Simulation summary

Measurements on Sb2O3 (Pccn) find an optical gap of 3.32 eV (taking the transition as direct, at an unstated temperature, by diffuse reflectance, on a powder). DD-RSH-CAM predicts that monoclinic Sb$_2$O$_3$ in #14 ((010)-plane biaxial strain: -3.6%) has a computed E$_g$ (direct) of 4.037 eV.
Experiment gives LiO (P63/mmc) at ambient pressure an optical gap of 3.0 eV (powder, 295 K, UV/Vis diffuse reflectance). hybrid DFT (HSE06) gives monoclinic LiO in #12 (at 3 GPa) a computed E$_g$ (direct) of 5.253 eV.